DFT-r2SCAN predicts that tetragonal ordered Cd0.8Hg0.2O (I4/m, #87) has a density of states within about 0.2 eV of the Fermi level of 0.135 states/eV per atom.

PET-MAD-S 1.6 (machine-learned potential) predicts that hexagonal Ta4V3 intermetallic (P6/mmm, #191) has a shear modulus (Hill average) of 81.96 GPa, a Young's modulus (Hill average) of 211.0 GPa, an elastic constant C11 of 270.7 GPa, an elastic constant C12 of 137.2 GPa, an elastic constant C13 of 92.04 GPa and an elastic constant C33 of 302.9 GPa.

DFT-PBEsol gives cubic CuRuFeAl intermetallic (F-43m, #216) a density of states within about 0.2 eV of the Fermi level of 0.826 states/eV per atom, a mean Fermi velocity of 2.776 10⁵ m/s, a spin polarisation near the Fermi level of -41.08 %, a shear modulus (Hill average) of 43.66 GPa, a Young's modulus (Hill average) of 121.6 GPa and an elastic constant C11 of 191.6 GPa.

DFT-PBEsol predicts that orthorhombic Pt3FeNi4 intermetallic (Pmm2, #25) has a density of states within about 0.2 eV of the Fermi level of 1.344 states/eV per atom, a spin polarisation near the Fermi level of -58.42 %, a shear modulus (Hill average) of 89.99 GPa, a Young's modulus (Hill average) of 239.8 GPa, a largest spin moment on one atom of 2.902 μB and a Poisson's ratio (Hill average) of 0.333.

DFT-HSE06 gives B20 CrGe (P213, #198) (at 6 GPa) (remark: doubtful) a volume of 13.4 Å³/atom.

DFT-HSE06 predicts that Co2Pd2Ni3 (Cm) (+4.5% shear strain between [010] and [100]) has a calculated band gap of 0.00 eV.

MEAM (force field) predicts that tetragonal MnCo4Ni4 intermetallic (I4/mmm, #139) has a lowest optical phonon at the zone centre (negative if imaginary) of 179.1 cm⁻¹.

HSE12s gives orthorhombic ordered Hf2Fe2CuRhAl0.5In1.5 (Fmm2, #42) ((001) biaxial strain, ε_∥ = +1%, ε_⊥ = 0) (remark: doubtful) a largest spin moment on one atom of 2.930 μB.

r2SCAN+rVV10 gives monoclinic ordered In0.5Ga0.5P0.75As0.25 (Pm, #6) ((001) biaxial strain, ε_∥ = +1.5%, ε_⊥ = 0) a hole mass (harmonic mean over directions) of 0.157 m_e, an energy relative to the unstrained cell of 5.501 meV/atom and a mean in-plane stress, positive in tension of 2.474 GPa.

SevenNet-l3i5 (machine-learned potential) predicts that tetragonal UMo4C4 (uranium molybdenum carbide) (I4/m, #87) has an energy of formation of -0.26 eV/atom.

DFT-r2SCAN gives tetragonal Ti4RuFe3 intermetallic (I4/mmm, #139) (I4/mmm ordering, 42% unlike pairs) a density of states within about 0.4 eV of the Fermi level of 0.304 states/eV per atom and an energy relative to the P4/mmm order of 2.235 meV/atom.

HSE06+D3 predicts that monoclinic C6H10S2 (P21/c, #14) has a shortest distance from C to its first shell of neighbours of 1.082 Å and a longest distance from C to its first shell of neighbours of 1.096 Å.

rev-vdW-DF2 predicts that trigonal TiMn2Se6 (titanium manganese selenide) (P-3m1, #164) (at 4 GPa) has a volume of 18.7 Å³/atom.

TM gives Rh3PO7 (R3m) (on the lattice of Co3PO7) a density of states within about 0.4 eV of the Fermi level of 0.398 states/eV per atom.

DFT-HSE06 gives tetragonal Hf2VPt intermetallic (P4/mmm, #123) a density of states within about 0.2 eV of the Fermi level of 0.787 states/eV per atom and a mean Fermi velocity of 4.626 10⁵ m/s.

In experiments on BaPtGe (P213), the volume is 25.59 Å³/atom (diffraction). DFT-PBEsol predicts that BaPtGe (P213) has a volume of 25.4 Å³/atom.

rVV10 predicts that monoclinic HfTaSnS6 (hafnium tantalum tin sulfide) (Cm, #8) has a density of states within about 0.2 eV of the Fermi level of 0.263 states/eV per atom.

DFT-r2SCAN predicts that tetragonal Cu4Si (copper silicide) (I4/m, #87) (+0.5% strain applied along the [110] axis) has a volume of 11.6 Å³/atom.

SOGGA gives orthorhombic ordered Ta0.5Nb0.5Mo (Pmmm, #47) ((010) biaxial strain, ε_∥ = -3%, ε_⊥ = 0) a density of states within about 0.2 eV of the Fermi level of 0.581 states/eV per atom, a mean Fermi velocity of 7.674 10⁵ m/s, an energy relative to the unstrained cell of 53.78 meV/atom and a mean in-plane stress, positive in tension of -18.61 GPa.

DFT-HSE06 gives triclinic Cd2HgSnTe4 (cadmium mercury tin telluride) (P1, #1) a calculated band gap of 0.90 eV.

DFT-HSE06 predicts that UNiSb (P63/mmc) (remark: doubtful: it includes the strain energy of another functional's geometry) has an energy of formation of -0.50 eV/atom.

DFT-HSE06 gives tetragonal RbV2S2O (P4/mmm, #123) a density of states within about 0.4 eV of the Fermi level of 0.148 states/eV per atom and a largest spin moment on one atom of 1.840 μB.

DFT-r2SCAN gives tetragonal In5CN4 (I4/m, #87) a lattice constant a of 7.422 Å, a lattice constant c of 4.685 Å, a density of 8.263 g/cm³, a mean distance to the nearest neighbour of 2.321 Å, a shortest distance from C to its first shell of neighbours of 2.343 Å and a longest distance from C to its first shell of neighbours of 2.352 Å.

DFT-HSE06 gives hexagonal EuAuBi intermetallic (P63/mmc, #194) a net moment of 2.33 μB/atom.

SCAN+rVV10 gives tetragonal Ni2CuGa intermetallic (P4/mmm, #123) (keeping the Ni2CuSn lattice) a density of states within about 0.2 eV of the Fermi level of 0.395 states/eV per atom and a largest spin moment on one atom of 0.000 μB.

r2SCAN+SOC gives Cu2Ni3Sn2 (Cm) (+4.5% shear strain between [100] and [010]) a density of states within about 0.2 eV of the Fermi level of 0.611 states/eV per atom.

WC gives orthorhombic SrHfSe3 (strontium hafnium selenide) (Amm2, #38) (remark: doubtful: the gap is so narrow that the bands may be inverted) a hole mass (harmonic mean over directions) of 0.616 m_e.

In experiments on C11H13ClN2O (P-1), the volume is 9.93 Å³/atom (296 K, diffraction). rVV10 gives C11H13ClN2O (P-1) a volume of 9.4 Å³/atom.

AM05 gives cubic Ti3Pb intermetallic (Pm-3m, #221) a reflectance at 589 nm of 63.24 %, a refractive index at 589 nm of 2.567, an extinction coefficient at 589 nm of 3.899, a refractive index at 193 nm of 1.107 and an extinction coefficient at 193 nm of 2.747.

GLLB-SC gives trigonal ordered W0.5Mo0.5S0.25Se1.75 (P3m1, #156) a calculated band gap of 0.80 eV.

DFT-PBEsol gives trigonal ordered Pb2SnSe2.5Te0.5 (P3m1, #156) (at 8 GPa) a volume of 25.3 Å³/atom.

DFT-PBEsol predicts that orthorhombic LaY2O4 (lanthanum yttrium oxide) (Cmcm, #63) ((001) biaxial strain, ε_∥ = +1.5%, ε_⊥ = 0) (remark: doubtful: the average over energy may be far from the value at the Fermi level itself, and can even change the other way) has a density of states within about 0.4 eV of the Fermi level of 0.265 states/eV per atom.